Compound; Space group; Case; Functional; Volume per atom [A^3/atom]; experiment
TiIrPt2; P4/mmm, no. 123; -; rMS-RPBEl; 14.6; -
Zr2InSn; P4/mmm, no. 123; -; PBEsol; 21.4; -
Cs2Li2TiTe4; C222, no. 21; -; LDA; 32.9; -
ZnPd2Cu; Fm-3m; -; r2SCAN+rVV10; 13.3; -
hcp Fe; -; -; r2SCAN; 9.9; Fe (Im-3m): volume 11.73 Å³/atom (diffraction)
Mg8Cu2AlZn; P422, no. 89; -; r2SCAN+D3(BJ); 18.4; -
VN2F4; P-1, no. 2; -; LDA; 12.6; -
MgCu2GeTeSe3; Cm; -; r2SCAN; 24.0; -
NaGaI4; I-4, no. 82; -; PBEsol; 44.4; -
GeAs2Te4; R-3m, no. 166; -; LDA; 26.6; -
ordered In0.8Al0.2P0.8As0.2; I-4m2, no. 119; P = 1 GPa; HISS; 24.3; -
AlB2; P6/mmm; -; SCAN; 8.5; -
TiIr; Cmmm, no. 65; -; HISS; 14.6; TiIr (P4/mmm): volume 14.74 Å³/atom (diffraction)
wurtzite MgSe; -; -; PET-OMat-S (machine-learned potential); 27.0; -
Ti2Pt; C2/m, no. 12; -; SOGGA; 15.4; -
TiIrAgCu; F-43m, no. 216; -; PET-OMAD-S (machine-learned potential); 14.3; -
Nb2VWAl2; C2/m; -; PBEsol; 15.7; -
MgLaYAl; F-43m, no. 216; -; HSE06; 27.0; -
Pd2PtIn3; P-3m1, no. 164; -; PBEsol; 17.3; -
NaAuPbTe2; P2/c, no. 13; -; PET-MAD-S 1.6 (machine-learned potential); 32.4; -
Co2Zn2Ge; P-3m1; -; HSE06; 13.3; -
Tl2PdO2; Cmc21; -; r2SCAN0; 20.2; -
CdTiWO6; P312, no. 149; -; PET-OMAD-S+D3(BJ) (machine-learned potential); 11.8; -
Ga3AlPBi3; Amm2, no. 38; -; HSE06; 28.9; -